Calculated properties

Calculations on BaNCSCl in P2₁/m, monoclinic with MACE-MPA-0 (machine-learned potential) yield a mean atomic volume of 24.9 Å³ per atom. Experimentally, it has a volume of 23.32 Å³/atom (diffraction). With PBE, we obtain for Al₂GaIn₂Sb₅ in Imm2, orthorhombic a mean atomic volume of 32.5 Å³ per atom. With PBEsol, we obtain for Co₆TaTi in P4/mmm, tetragonal a mean atomic volume of 11.2 Å³ per atom. Calculations on rock-salt MgS in Fm-3m, cubic with revTPSS yield a mean atomic volume of 17.7 Å³ per atom. Experimentally, MgS (Fm-3m) has a volume of 17.61 Å³/atom (diffraction). Calculations on hexagonal WSi₂ in P6₂22, hexagonal with PET-OMat-S (machine-learned potential) yield a mean atomic volume of 13.6 Å³ per atom. Measurements on WSi2 (I4/mmm) find a volume of 13.48 Å³/atom (diffraction). Calculations on TiHfSr₂O₆ in P4/mmm, tetragonal with PBEsol yield a mean atomic volume of 12.9 Å³ per atom. Calculations on SnZr₂HfO₈ in P-42m, tetragonal with vdW-DF yield a mean atomic volume of 11.8 Å³ per atom. With SevenNet-l3i5+D3(BJ) (machine-learned potential), we obtain for SnCdO₂ in Cm, monoclinic a mean atomic volume of 18.8 Å³ per atom. With SevenNet-0 (machine-learned potential), we obtain for Ga₂Y in P6/mmm, hexagonal a mean atomic volume of 21.2 Å³ per atom. Measurements on it find a volume of 21.05 Å³/atom (diffraction). With r2SCAN+D4, we obtain for AlSe in C2/m, monoclinic a mean atomic volume of 26.6 Å³ per atom. Calculations on Sb₂SSeTe in R3m, rhombohedral with r2SCAN+D3(BJ) yield a mean atomic volume of 27.7 Å³ per atom. Calculations on LiH in Fm-3m, cubic with r²SCAN (remark: doubtful) yield a mean atomic volume of 7.9 Å³ per atom. In the lab, it shows a volume of 8.16 Å³/atom (diffraction). Calculations on Mo₂C in Pbcn, orthorhombic with PBEsol yield a mean atomic volume of 12.2 Å³ per atom. Calculations on Cd₆TeSSe₄ in Cm, monoclinic with MACE-MPA-0 (machine-learned potential) yield a mean atomic volume of 30.6 Å³ per atom. With vdW-DF-cx, we obtain for TiHfH₂ in Pm, monoclinic a mean atomic volume of 11.1 Å³ per atom. Calculations on CuCo in P4/mmm, tetragonal with PBEsol yield a mean atomic volume of 11.0 Å³ per atom. With PET-OMAD-S (machine-learned potential), we obtain for NbTaB₂ in Amm2, orthorhombic a mean atomic volume of 11.2 Å³ per atom. With PET-OMAD-S (machine-learned potential), we obtain for Hf₂S in P6₃/mmc, hexagonal a mean atomic volume of 18.9 Å³ per atom. Calculations on YLa in P3m1, trigonal with PBE yield a mean atomic volume of 34.7 Å³ per atom. With PBEsol, we obtain for SnZrHf₂O₈ in I-42m, tetragonal a mean atomic volume of 11.1 Å³ per atom. Calculations on GeSi₅ in Imm2, orthorhombic with PBE yield a mean atomic volume of 20.9 Å³ per atom. Calculations on Fe₄CoMnO₈ in F-43m, cubic with SevenNet-0 (machine-learned potential) yield a mean atomic volume of 11.4 Å³ per atom. With PBE, we obtain for BaSrF2Cl2 in Imma a mean atomic volume of 22.3 Å³ per atom. Calculations on CaCH₂O₃Cl in C2/m, monoclinic with PBEsol yield a mean atomic volume of 11.6 Å³ per atom. Measurements on it find a volume of 11.88 Å³/atom (diffraction).